DFT results

When the (110) surface of Ag2GeSbS4 (Pmn21) (10.3 Å film) is calculated with HISS, the computed band gap E_g is 2.41 eV. We ran r²SCAN on the (101̄0) face of YNi₂Ga intermetallic (P6₃/mmc) (10.6-Å-thick slab) and found that its computed band gap E_g is 0.00 eV. When Ta3MoC4 (Pm-3m) is calculated with PBEsol, the computed band gap E_g is 0.00 eV. We ran HSE06 on the (110) face of WMoAl₂ intermetallic (P4mm) (11.4-Å-thick slab) and found that its computed band gap E_g is 0.00 eV. We ran HSE06@PBE on the (001) surface of Y2HfO5 (Cmcm) (16.1 Å film) and found that its computed band gap E_g is 4.52 eV. When Zn₄HfSn₃O₁₂ (zinc hafnium tin oxide) (P1̄) is calculated with DSH, the computed band gap E_g is 4.38 eV. We ran BLYP on the (101̄0) face of RuIr₃ intermetallic (R3̄m) (7.8-Å-thick slab) and found that its computed band gap E_g is 0.00 eV. We ran HSE06 on the (010) face of La₄AuBr₅ (lanthanum gold bromide) (C2/m) (4.1-Å-thick slab) (remark: doubtful: the gap is so narrow that the bands may be crossed or inverted) and found that its computed band gap E_g is 0.07 eV. When Cs2NbSeCl5 (I4mm) is calculated with HSE12, the computed band gap E_g is 3.11 eV. We ran r²SCAN+rVV10+SOC on the (110) face of Zr₅Zn intermetallic (P4/mmm) (8.9-Å-thick slab) and found that its computed band gap E_g is 0.00 eV. When the (100) surface of Mo3IrPt2 (P2/m) (9.7 Å film) is calculated with HSE06, the computed band gap E_g is 0.00 eV. When Hf₅Zr₇Fe₂Ni₂ intermetallic (C2) is calculated with PBEsol, the computed band gap E_g is 0.00 eV. We ran r²SCAN on a (010)-oriented Cu₂CdGeS₃Se surface (Cm) (7.8-Å-thick slab) and found that its computed band gap E_g is 1.59 eV. We ran HSE06 on the (0001) face of BaPb₃ intermetallic (R3̄m) (22.9-Å-thick slab) and found that its computed band gap E_g is 0.00 eV. In experiments on bulk BaPb3 (R-3m), the band gap is 0 eV (a metal, no gap). When a (0001) slab of Ni₂AgIn₂ intermetallic (about 10 Å thick, orientation given in the ordered crystal's axes, with palladium in place of the outermost indium) is calculated with PBEsol, the computed band gap E_g is 0.00 eV. When a (001)-oriented cesium ozonide surface (P2₁/c) (7.7-Å-thick slab) is calculated with HSE06 (remark: doubtful: the cells may differ in a second way, such as a distortion that only some of them made, so their differences needn't come from the stated change), the computed band gap E_g is 1.25 eV. We ran evGW@r²SCAN on KHI₂ (I4/mcm) and found that its computed band gap E_g is 6.54 eV. We ran SOGGA on the (100) face of Sr₅Ca₂ intermetallic (C2/c) (9.1-Å-thick slab) and found that its computed band gap E_g is 0.00 eV. We ran HSE12 on the (010) surface of Y7Pt2Se2 (Imm2) (22.6 Å film) and found that its computed band gap E_g is 0.00 eV. When the (100) surface of LaYBi (P4/nmm) (9.2 Å film) is calculated with HSE06, the computed band gap E_g is 0.00 eV. When ZrGeO4 (P21/c) is calculated with LDA, the computed band gap E_g is 2.32 eV. We ran HSE06 on the (110) face of Y₅IrZn₄ intermetallic (P4/mmm) (4.9-Å-thick slab) and found that its computed band gap E_g is 0.00 eV. We ran HSE06 on Sc8PdCu2 (C2/m) and found that its computed band gap E_g is 0.00 eV. When the (112̄0) face of YHf₂N₃ (yttrium hafnium nitride) (P3̄m1) (9.7-Å-thick slab) is calculated with MVS, the computed band gap E_g is 0.00 eV.